Simulation summary

[OFR2] fluorite-type lutetium dihydride: cell parameter a = 4.963 angstrom [measured: a = 5.033 Å (cubic fluorite-type, powder)]
[vdW-DF3-opt2] palladium silicide (P-62m): cell parameter a = 6.483 angstrom, unit cell dimension c = 3.509 angstrom [measured: a = 6.49, c = 3.45 Å (C22 type)]
[revPBE] heptachromium tricarbide (Pnma): cell parameter a = 4.524 angstrom, lattice constant b = 6.927 angstrom, unit cell dimension c = 12.124 angstrom [measured: a = 4.526, b = 7.01, c = 12.142 Å (diffraction, on the paper's own axes)]
[LAK] calcium metavanadate (C2/m): cell parameter a = 9.996 angstrom, lattice constant b = 3.657 angstrom, unit cell dimension c = 7.148 angstrom, crystallographic angle β = 104.11 degrees [measured: a = 10.063, b = 3.674, c = 7.04 Å (powder, synchrotron X-ray diffraction, on the paper's own axes)]